## monoclinic magnesium titanate (MgTiO3) (C2/m, no. 12)
GGA-PBE results
remark: doubtful: it includes the strain energy of another functional's geometry
formation energy: -2.9 eV per atom
expt.: MgTiO3 (R-3): formation enthalpy -1576.2 kJ/mol, or -3.2672 eV/atom

## HfVO4 (Cmmm)
revPBE results
remark: doubtful: it includes the strain energy of another functional's geometry
formation energy: -2.7 eV per atom

## monoclinic RuNiGeSi (P21, no. 4)
GGA-PBEsol results
remark: doubtful: it includes the strain energy of another functional's geometry
formation energy: -0.5 eV per atom

## orthorhombic ordered TaGa0.5Al0.5 (Pmmm, no. 47)
SevenNet-0 (machine-learned potential) results
remark: doubtful: it relaxed to a cell whose proportions differ from the given one's by over 8%
formation energy: -0.2 eV per atom

## rock-salt niobium carbide
GGA-PBEsol results
formation energy: -0.6 eV per atom
expt.: formation enthalpy -138 kJ/mol, or -0.715 eV/atom (298 K)

## monoclinic Ni3Sn4 intermetallic (C2/m, no. 12)
MACE-MPA-0 (machine-learned potential) results
formation energy: -0.2 eV per atom
expt.: formation enthalpy -168 kJ/mol (solution calorimetry in liquid tin)

## Pb4TeSe3, sheet
GGA-PBEsol results
formation energy: -0.4 eV per atom

## RbSrCl3 (Cmcm)
PBE+D3(BJ) results
formation energy: -2.4 eV per atom

## orthorhombic GaAl5As3P3 (Pmm2, no. 25)
GGA-PBE results
formation energy: -0.5 eV per atom

## TaNb5N6 (R32)
MACE-MPA-0 (machine-learned potential) results
formation energy: -1.1 eV per atom

## CuPt-ordered In0.5Ga0.5Sb
LDA results
formation energy: -0.1 eV per atom

## tetragonal copper selenide Cu3Se2 (P-421m, no. 113)
MACE-MPA-0 (machine-learned potential) results
formation energy: -0.1 eV per atom
expt.: formation enthalpy -98.9 kJ/mol (powder, 298.15 K, calorimetry)

## orthorhombic SiS2 (Ibam)
LDA results
remark: doubtful: it includes the strain energy of another functional's geometry
formation energy: -0.7 eV per atom
expt.: formation enthalpy -250.6 kJ/mol (298 K)

## monoclinic In3AlGa2S3Se3 (Cm, no. 8)
PET-OMat-S+D3(BJ) (machine-learned potential) results
formation energy: -0.6 eV per atom

## trigonal barium tantalum niobium oxide Ba5Ta2Nb2O15 (P-3m1, no. 164)
GGA-PBEsol results
formation energy: -3.1 eV per atom

## Sc3Sb5Te12, isolated sheet
RPBE results
remark: doubtful: it includes the strain energy of another functional's geometry
formation energy: -0.5 eV per atom

## BaAlSi (P-6m2)
GGA-PBEsol results
formation energy: -0.4 eV per atom

## triclinic manganese rhenium sulfide MnReS4 (P-1, no. 2), isolated sheet, 1-layer slab
LDA results
formation energy: -0.8 eV per atom

## Sb2As2P3I3, sheet
GGA-PBE results
formation energy: 0.0 eV per atom

## monoclinic Sn2GeSb6S3Te9 (Cm, no. 8)
r2SCAN+rVV10+SOC results
remark: doubtful: it includes the strain energy of another functional's geometry
formation energy: -0.2 eV per atom

## tetragonal Fe2CoNi intermetallic (P4/mmm, no. 123)
MACE-MPA-0 (machine-learned potential) results
formation energy: 0.0 eV per atom

## trigonal Cd6S3TeSe2 (P31m, no. 157)
GGA-PBE results
formation energy: -0.6 eV per atom

## monoclinic InSbY3Al3N8 (Pm, no. 6)
PET-OMat-S+D3(BJ) (machine-learned potential) results
formation energy: -1.1 eV per atom

## chalcopyrite magnesium silicon nitride (I-42d, no. 122)
GGA-PBE results
formation energy: -1.2 eV per atom